Computed values

* SrAlSiH (space group P3m1), on the lattice of SrAlGeH: GW (G0W0@PBE) computed lowest direct bandgap 1.661 eV
* Ni4InGe (space group P-6m2): PBE E_form -0.1 eV/atom
* Ruddlesden-Popper Sr2TiO4 (space group I4/mmm), pressure: 4 GPa: PBEsol volume per atom 13 A^3/atom; vs experiment: Sr2TiO4 (I4/mmm) at ambient pressure: volume = 13.58 Å³/atom (diffraction)
* Sc2GeSiO7 (space group Cm): HSE06 computed band gap Eg 6.5 eV
* willemite-II Si3N4 (space group I-43d): non-SCC DFTB (tight binding) polycrystalline transverse sound velocity 6.507 km s⁻¹, elastic Debye temperature θD 1023 K; vs experiment: Si3N4 (amorphous): Debye temperature = 985 K; Si3N4 (cubic spinel (gamma), Fd-3m): transverse speed of sound = 7.84 km/s (ceramic, Brillouin scattering)
* RbAsF6 (space group R-3), uniaxially strained by -0.8% along [0001]: PBE volume per atom 18 A^3/atom
* SnCSi (space group P3m1): PET-MAD-S 1.6 (machine-learned potential) lowest zone-center optical phonon frequency (negative if imaginary) 77.84 1/cm
* MnAuNiGe (space group F-43m): PBEsol E_form 0.0 eV/atom
* h-BN, (0001) in-plane biaxial strain of -1.2%: LDA electron effective mass m* 0.51 m0
* InGa3N4 (space group P63mc), +3.38% shear strain between [1-100] and [0001]: PBE0@PBE computed band gap Eg 2.9 eV; vs experiment: In0.25Ga0.75N (alloy, wurtzite, P63mc): band gap = 2.71 eV (film, spectroscopic ellipsometry)
* Ga2PAs (space group Cm), -0.8% uniaxial strain along [001]: PBEsol hole conductivity effective mass (directional harmonic mean) 0.178 m0, strain energy Es 0.501 meV atom⁻¹, σ (uniaxial, tension positive) -0.838 GPa
* Li2NiW2O8 (space group P-1), +2% biaxial strain in the (010) plane, other dimensions held: mBJ largest local magnetic moment (spin contribution) 1.830 μ_B; vs experiment: Li2NiW2O8 (P-1): ordered moment = 1.8 μB (for Ni, at 1.5 K, by neutron diffraction, on a powder)
* CoAuCuIn (space group F-43m), (110) in-plane biaxial strain of -1.2%: LDA (remark: doubtful) out-of-plane strain normal to (110) 1.110 %
* ZrPtCo5Ge6 (space group Cmm2): SCAN density of states N(E) averaged over approximately EF ± 0.4 eV 0.505 states/eV per atom
* Sr2AsF (space group P4/mmm), (001) in-plane biaxial strain of -1%: PBEsol strain energy Es 2.615 meV atom⁻¹, mean in-plane stress σ∥ (positive = tensile) -1.546 GPa
* orthorhombic MgGeN2 (space group Pna21), -3% biaxial strain in the (001) plane: PBE+D3(BJ) strain energy Es 22.90 meV atom⁻¹, mean in-plane stress σ∥ (positive = tensile) -10.69 GPa